Calculated properties

| crystal | space group | method | result | experiment |
|---|---|---|---|---|
| YHfFe₄ | F-43m | PET-OMat-S (machine-learned potential) | min. optical phonon freq. at Γ (imag. as negative) 126.9 1/cm | - |
| YTaN2F2 | P-4m2 | PBE | min. optical phonon freq. at Γ (imag. as negative) 45.03 1/cm | - |
| γ-Ge₃N₄ | Fd-3m | PBEsol | min. optical phonon freq. at Γ (imag. as negative) 150.2 1/cm; mean electronic dielectric constant ε∞ 6.861; directionally averaged long-wavelength refractive index 2.619; Δn (ne − no) 0.000 | refractive index 2.4 (Brillouin scattering combined with laser ultrasonics) |
| Li₆HgCl₈ | Fm-3m | MACE-MPA-0 (machine-learned potential) | min. optical phonon freq. at Γ (imag. as negative) 56.04 1/cm | - |